Simulation summary

tin cadmium zinc oxide (Sn2CdZnO4) in P4/mmm was studied in DFT-PBEsol, where its density equals 7.210 g cm⁻³, its mean NN distance equals 2.375 Å, its a equals 4.820 Å, its c-axis length equals 4.751 Å and its mean distance between the tin site and the 6 closest atoms equals 2.398 Å. LuScSi2O7 in C2 (at a pressure of 8 GPa) was studied in DFT-r2SCAN, where its average volume per atom equals 11.5 Å³ per atom. Measurements on YCo5 (P6/mmm) find a = 4.914, c = 3.982 Å (diffraction) and a density of 7.69 g/cm³ (approximate). Within DFT-PBEsol, intermetallic YCo5 in P6/mmm is found to have an a of 4.828 Å, a c-axis length of 3.895 Å, a density of 8.100 g cm⁻³ and a mean NN distance of 2.460 Å. Within DFT-PBE, iridium platinum nickel silicide (IrPtNi2Si4) in Pm ((100)-plane biaxial strain: -2%) is found to have an average volume per atom of 13.4 Å³ per atom. Ba2CrOF6 in Cc was studied in PBE+U, where its average volume per atom equals 15.7 Å³ per atom. Experiment gives unstrained NaCl (rock-salt, Fm-3m) a band gap of 8.5 eV (approximate). Within DFT-PBEsol, sodium chloride in P63mc (in the AgCl lattice) is found to have a computed energy gap of 5.14 eV. hafnium tungsten nitride (HfWN2) in P-6m2 was studied in PET-OMAD-S (machine-learned potential), where its bulk modulus B equals 291 GPa. vanadium platinum palladium silicide (VPtPd2Si4) in Pm was studied in PET-OMat-S (machine-learned potential), where its bulk modulus B equals 150 GPa.